Simulation summary

r2SCAN+rVV10 shifted to the HSE06 gap predicts that VCo2S3 [P2_1/m, monoclinic] has a refractive index at 589 nm at 24° to the c axis of 3.81, a refractive index at 589 nm in a direction 15° from the a axis of 3.56 and a b-axis refractive index at 589 nm of 3.82.

r²SCAN predicts that ZnRhNiMn [F-43m, cubic] has a real part ε_1 of the complex permittivity for 633 nm light of -4.3 and an imaginary part of the dielectric constant at a wavelength of 633 nm of 19.

r2SCAN+U gives SnMn2F6 [C2/m, monoclinic] a mean atomic volume of 15.8 Å³ per atom.

r²SCAN gives NpF3 [P6_3/mmc, hexagonal] a magnetic moment on the neptunium atom of 3.50 μ_B.

r2SCAN+U predicts that TaFeBa4O8 [Cmmm, orthorhombic] has an electron density-of-states effective mass of 5.5 m₀, an effective density of states in the conduction band at 300 K of 3.2e+20 per cm³, an energy offset of the next same-spin conduction band of 0.29 eV, a m_h* of 12 m₀, a hole DOS mass m_dh of 12 m₀ and a 300 K effective density of valence-band states N_V of 1e+21 per cm³.

r2SCAN+rVV10 predicts that PtPdBaSb2 [I4/mmm, tetragonal] has a nearest-neighbour Pt–Sb distance of 2.68 Å, a nearest-neighbour Pd–Sb distance of 2.79 Å and a nearest-neighbour Ba–Sb distance of 3.53 Å.

r²SCAN predicts that Cu3TaS4 [Pmn21] has an enthalpy of formation of -0.66 eV/atom.

r²SCAN gives Y3SiS2 [Immm, orthorhombic] an absorption cross section per particle volume (C_abs/V) for a small sphere immersed in water, 400 to 700 nm of 16 μm²/μm³ and an absorption cross section per particle volume (C_abs/V) for a small sphere immersed in water, 700 to 1350 nm of 15 μm²/μm³.

r2SCAN+rVV10 gives SmRb5O4 [Pmmn, orthorhombic] a hole effective mass along the a axis of 2.7 m₀, a hole eff. mass (b direction) of 4.4 m₀ and a hole effective mass along [001] of 5.2 m₀.

r²SCAN gives Sr3BCNCl2 [Pnma, orthorhombic] a 3p-projected electron count per Cl site in the occupied bands of 5.8 and a VBM-referenced center of mass of the occupied Cl 3p partial DOS of -4.66 eV.

r²SCAN predicts that Sn3FeY [Cmmm, orthorhombic] has a N(E_F) with SOC of 0.45 per eV per atom.

r2SCAN+rVV10 gives C21H13NOS2 [P-1, triclinic] an effective electron mass at 16° to the a* axis of 2.6 m₀ and an electron effective mass at 16° from the c axis of 4.0 m₀.

r²SCAN predicts that Hg7O3Cl2 [Pbcm, orthorhombic] has a ⟨V_Bader⟩(Hg) of 25.1 Å³, a ⟨V_Bader⟩(O) of 12.7 Å³ and a ⟨V_Bader⟩(Cl) of 29.4 Å³.

r2SCAN+U shifted to the HSE06 gap gives Fe2Na3O6 [C2, monoclinic] a refractive index at 589 nm at 48° to the c axis of 2.30, a refractive index at 589 nm in a direction 29° from the a axis of 2.62 and a b-axis refractive index at 589 nm of 3.34.

r²SCAN gives LiSrLaO3 [Pnma] an enthalpy of formation of -3.03 eV/atom.

r²SCAN predicts that AuNi6Fe [P4/mmm, tetragonal] has an enthalpy of formation of -0.01 eV/atom.

GW (G0W0@r2SCAN) predicts that monoclinic NbYO4 has a theoretical E_g^dir of 5.89 eV, a quasiparticle weight at the valence band maximum of 0.77, a Z_CBM of 0.81, a theoretical E_g (with SOC) of 5.76 eV and a theoretical lowest direct bandgap including spin-orbit interaction of 5.89 eV. In the lab, NbYO4 (C2/c) shows an optical gap of 4.4 eV (luminescence excitation spectrum) and a band gap of 4.1 eV (powder, absorption edge and luminescence excitation).

r²SCAN gives SrGeOS [Pbcm, orthorhombic] a conduction-band effective mass of 0.69 m₀.

r²SCAN gives AuIrLa4 [P2_1/m, monoclinic] a reflectance trough wavelength of 450 nm and a R_min at the reflectivity dip of 42 %.

r²SCAN gives Zn2Ag3Y [P6_3/mmc, hexagonal] a plasma frequency of 5.69 eV, a Fermi velocity v_F (rms) of 7.34 ×10⁵ m/s, an electrical resistivity times electron MFP of 11.7 ×10⁻¹⁶ Ω m², a minimum plasma frequency of 5.64 eV, a largest principal plasma frequency of 5.79 eV and a ρ_0λ along the best axis of 11.3 ×10⁻¹⁶ Ω m².

r²SCAN gives Y2MnPt7P3 [I-4m2] a 4d-projected electron count per Y site in the occupied bands of 2.1, an occupied Y 4d band centre relative to E_F of -3.69 eV, a 3d-projected electron count per Mn site in the occupied bands of 5.4, an occupied Mn 3d band centre relative to E_F of -3.19 eV, a 5d-projected electron count per Pt site in the occupied bands of 8.9 and an occupied Pt 5d band centre relative to E_F of -4.05 eV.

r2SCAN+rVV10 predicts that Tl2ThI4Br2 [C2/m] has a hole eff. mass (b direction) of 0.63 m₀, an effective mass of holes at 5° to the c-axis of 1.6 m₀ and a hole effective mass at 5 degrees from the direction perpendicular to the bc plane of 4.9 m₀.

r²SCAN gives Sn3Ba7O2 [Cmmm, orthorhombic] a V_zz(O) of -1.81 ×10²¹ V/m², an O quadrupolar asymmetry parameter η_Q of 0.53, an absolute value of the nuclear quadrupole coupling constant of oxygen of 1.12 MHz and a maximum oxygen nuclear quadrupole resonance (NQR) frequency of 0.319 MHz.

r2SCAN+rVV10 gives Tl2GeCl4 [I4/mmm, tetragonal] a 3p-projected electron count per Cl site in the occupied bands of 5.4 and a VBM-referenced center of mass of the occupied Cl 3p partial DOS of -3.82 eV.

r2SCAN+U gives CrSrNaO4 [P2_1/m, monoclinic] a conduction-band effective mass of 14.00 m₀.

r²SCAN gives Sr5Ca2Sn3N2 [Cmmm] a ⟨V_Bader⟩(Sr) of 20.7 Å³, a ⟨V_Bader⟩(Ca) of 15.9 Å³, a ⟨V_Bader⟩(Sn) of 51.8 Å³ and a ⟨V_Bader⟩(N) of 20.9 Å³.

r²SCAN gives HfPN3 [C2/c] a stiffness coefficient c46 of -9.0 GPa.

r²SCAN gives PtOsSc2 [Fm-3m, cubic] an absorption cross section per particle volume (C_abs/V) for a small sphere immersed in water, 400 to 700 nm of 21 μm²/μm³ and an absorption cross section per particle volume (C_abs/V) for a small sphere immersed in water, 700 to 1350 nm of 3.8 μm²/μm³.

r2SCAN+rVV10 predicts that SbBrF8 [Pcca, orthorhombic] has an energy above hull (E_hull) of 0.0 meV/atom, an energy of cohesion of 3.02 eV/atom, a crystal density of 3.94 g/cc and an energy of formation including the spin-orbit interaction of -1.881 eV/atom. In experiments on SbBrF8 (orthorhombic), the density is 3.65 g/cm³ (single crystal, X-ray density, single-crystal X-ray diffraction). In experiments on SbBrF8 (phase not stated), the formation enthalpy is -1773 kJ/mol.

r²SCAN predicts that LaBa3B24 [P4/mmm, tetragonal] has a N_5d(E_F) of Ba in states/(eV·Ba atom) of 0.10, a N_5d(E_F) of La in states/(eV·La atom) of 0.30, a N_4f(E_F) of La in states/(eV·La atom) of 0.082 and a N_2p(E_F) of B in states/(eV·B atom) of 0.029.

r²SCAN predicts that Pt8Rh2Hf [C2/m, monoclinic] has a net magnetization of 0.20 Bohr magnetons per atom.

r2SCAN+U predicts that PuTlBr5 [C2/c, monoclinic] has a net magnetization of 0.00 Bohr magnetons per atom.